First-principles data

We ran r2SCAN on the (101) surface of Cr2B (I4/mcm) (6.5 Å film) and found that its surface energy per unit area is 3.67 J/m².

We ran r2SCAN+rVV10 on VTe2 (R3m) and found that its density of states within about 0.2 eV of the Fermi energy is 0.230 states/eV per atom, its average v_F is 1.882 10⁵ m/s, its spin polarization around the Fermi energy is 72.05 % and its maximum site-projected spin moment is 1.247 Bohr magnetons.

We ran PBEsol on the (1 1 0) facet of Ru2Co2CuAl5 (P4/mmm) (d_slab = 8.4 Å) and found that its density of states within about 0.2 eV of the Fermi energy is 0.730 states/eV per atom.

When LaZn2As2 (P-3m1) is calculated with PBEsol, the density of states within about 0.2 eV of the Fermi energy is 0.374 states/eV per atom, the polycrystalline shear modulus in the Voigt-Reuss-Hill approximation is 30.87 GPa, the Hill-averaged Young's modulus is 81.63 GPa, the C11 is 118.3 GPa, the C12 is 44.09 GPa and the C13 is 62.18 GPa.

We ran DD-r2SCANH on bromine-site selenium (Se(Br)) in Rb2CdCl2Br2 (I4/mmm) (1/10 substitution) (remark: doubtful) and found that its calculated largest eigenvalue gap in the neighborhood of the Fermi level is 3.546 eV.

When the (11-20) surface of KNaCu2Te2 (P-3m1) (4.4 Å film) is calculated with HISS, the IP is 5.01 eV.

We ran LAK on zinc-site silver (Ag(Zn)) in Mg2ZnO3 (P-3m1) (1/4 substitution) and found that its net magnetic moment of the simulation cell (spin only) is 1 Bohr magnetons and its maximum site-projected spin moment is 0.468 Bohr magnetons.

When the (0 0 1) facet of Ta10Nb (C2/m) (d_slab = 7.1 Å) is calculated with SG4 (remark: doubtful: it includes the strain energy of another functional's geometry), the surface energy per unit area is 3.04 J/m².

We ran r2SCAN on a neutral gold vacancy defect (Vac(Au)) (site 1 of 3) in NiAu5Cu6 (Cmmm) (simulation box of 36 atoms) and found that its density of states within about 0.4 eV of the Fermi energy is 0.348 states/eV per atom.

We ran PBEsol on the (10-10) facet of ScAuIn (P-62m) (d_slab = 17.6 Å) and found that its density of states within about 0.2 eV of the Fermi energy is 0.611 states/eV per atom.

When neutral antisite antimony on the titanium sublattice (Sb(Ti)) in Zr3Ti3NiSb2 (P31m) (simulation box of 27 atoms) is calculated with HSEsol, the density of states within about 0.4 eV of the Fermi energy is 0.577 states/eV per atom.

We ran PBEsol on Mn2Co4ZnIn (P4/mmm) and found that its magnetization M is 0.97 μ_B/atom.

We ran r2SCAN on Cu4Al2InBS8 (C2) and found that its hole eff. mass (directional harmonic avg.) is 0.936 m_e, its median photon energy of the optical transitions is 6.155 eV and its alloy formation enthalpy from the I-4 parent compounds Cu2AlBS4 and Cu2AlInS4 is 40.27 meV/atom.

When Ta2Fe3Co (P63/mmc) is calculated with MACE-MPA-0 (machine-learned potential), the volume is 13.0 A^3/atom.

We ran PBEsol on ZnAl2Se4 (I-42m) and found that its volume is 23.4 A^3/atom. Experimentally, ZnAl2Se4 (I-4) has a volume of 23.58 Å³/atom (diffraction).

We ran PBEsol on zirconium-site hafnium (Hf(Zr)) (site 1 of 2) in Zr3Ir2NiZn2Ga (Cm) (1/9 substitution) and found that its density of states within about 0.4 eV of the Fermi energy is 0.631 states/eV per atom.

When Cd5ZnS4Te2 (Pmm2) is calculated with vdW-DF, the volume is 29.1 A^3/atom.

When Ga substituting for Zn in BaSr4Zn (P4/mmm) (1 in 4) is calculated with r2SCAN+SOC (remark: doubtful: it includes the strain energy of another functional's geometry), the substitution energy E_sub is -0.56 eV.

When the (0 0 1) facet of Mg2GeSi2O8 (C2/m) (d_slab = 7.6 Å) is calculated with HSE06, the calculated direct band gap is 4.037 eV.

We ran PBEsol on the (0 1 0) facet of Mg2GaGe (P2_1/m) (d_slab = 7.9 Å) and found that its surface energy per unit area is 0.87 J/m².

We ran HSE12 on a (0001) film of Li (about 15 Å thick, with Ag for the outermost Li) (remark: doubtful) and found that its work function is 3.79 eV.

When Mn3Fe9CoNi2 (Cm) is calculated with MEAM (force field), the polycrystalline shear modulus in the Voigt-Reuss-Hill approximation is 49.81 GPa, the Hill-averaged Young's modulus is 136.2 GPa, the highest Gamma-point phonon wavenumber of the calculated cell is 256.9 cm-1, the alloy formation enthalpy from the R3m parent compounds MnFe3Ni and MnFe3Co is 0.180 meV/atom, the ν_H is 0.367 and the aggregate compressional wave velocity V_P is 5.453 km s⁻¹.

When Pd3C (P6322) is calculated with PBEsol, the heat of formation is 0.14 eV/atom.

When the (0 1 0) facet of MgCdZnSe3 (Imm2) (d_slab = 4.2 Å) is calculated with HSE06, the surface energy per unit area is 0.31 J/m².